First-principles data

- Be2PN3(110) surface in Cc: r2SCAN (remark: may be polar) surface energy 2.67 J/m^2
- PrRhS3 in R-3: r2SCAN volume 22.0 A^3/atom
- BeZrI6 in Cm, Li-for-Be substitution (LiBe): the study of a defect (r2SCAN+rVV10, against HSE06's band edges, with one trapped carrier's self-interaction removed) formation energy of the dopant with the Fermi level at midgap 0.81 eV
- CuCoO2 in P4_2/mmc: r2SCAN+U volume 11.3 A^3/atom; vs experimental value: CuCoO2 (R-3m): volume = 10.05 Å³/atom (diffraction)
- Pt12Cu8Be in C2/m: r2SCAN D_calc 16.44 g/cm3, energy relative to competing phases 54 meV/atom, atomisation energy per atom 5.09 eV per atom, N(E_F) 0.55 per eV per atom
- InSn4Sb in R-3m: r2SCAN net magnetization 0.00 μB per atom
- Ca6N2Te3(11-20) surface in R-3c: r2SCAN+rVV10 ionisation energy 4.40 eV
- sodium peroxide in R-3m: r2SCAN volume 12.8 A^3/atom; vs experimental value: NaO (P-62m): volume = 12.40 Å³/atom (diffraction)
- AcAs in Fm-3m: r2SCAN+rVV10 shear elastic modulus 42 GPa, E-modulus 104 GPa
- LiNbMoO6 in P-42_1m: r2SCAN+rVV10 D_calc 4.86 g/cm3, energy relative to competing phases -4 meV/atom, atomisation energy per atom 6.02 eV per atom
- Tl4WTeO12 in P321: HSE06 calculated band gap with SOC 1.71 eV
- La2Ni3PdSb4 in P-4m2: r2SCAN net magnetization 0.00 μB per atom
- Y3Ni4 in Cmcm: r2SCAN volume 18.1 A^3/atom
- Zr5Pt2In4 in Pnma, neutral In vacancy: r2SCAN change in net magnetic moment per vacancy 0.00 μ_B
- LiCu5Mg3Zn4Al4Se16 in P1: HSE06 calculated smallest direct band-gap energy E_g,dir 1.92 eV
- RbNi12Be8CdAs4 in Pmmm: r2SCAN ΔH_f -0.37 eV per atom
- Ca5N3 in C2/m: r2SCAN+rVV10 volume 20.9 A^3/atom
- Zn4GeTe5(132) surface in I-4: r2SCAN+rVV10 surface energy 0.32 J/m^2
- AcNiC2(100) surface in Amm2, no spin: r2SCAN WF 2.65 eV
- NH4Cu2Mg2Cl7 in Pc: r2SCAN ΔH_f -1.17 eV per atom
- half-Heusler MnCoSb(210) surface in F-43m: r2SCAN WF 4.42 eV
- Ba9Sn4O17 in I-4: r2SCAN shear elastic modulus 51 GPa, E-modulus 131 GPa
- HfPt8 in I4/mmm: r2SCAN net magnetization 0.00 μB per atom
- ThP2O7 in P21: r2SCAN ΔH_f -2.96 eV per atom
- GdHf6NbO16 in P1: r2SCAN D_calc 9.17 g/cm3, energy relative to competing phases 39 meV/atom, atomisation energy per atom 7.59 eV per atom
- KNbO2 in P-6m2: r2SCAN (remark: no self-trapped carrier was found) E_ST (electron) 0.00 eV
- ordered CsIn0.5Ga0.5F3(110) surface in Fm-3m: r2SCAN+rVV10 surface energy 0.35 J/m^2
- Rb2CdSnS4 in C2/c: r2SCAN shear elastic modulus 11 GPa, E-modulus 29 GPa
- ScTi2N3 in P4/nmm: r2SCAN ΔH_f -2.00 eV per atom
- PaRhIr2Au2 in C2/m: LDA shear elastic modulus 74 GPa, E-modulus 202 GPa
- TiVO4 in Pmma: r2SCAN+rVV10 D_calc 4.06 g/cm3, energy relative to competing phases 45 meV/atom, atomisation energy per atom 6.53 eV per atom
- ordered Ba0.2Ca0.8O in I4/m, face: (0 0 1): r2SCAN A({001})/A_total from the Wulff construction 36 %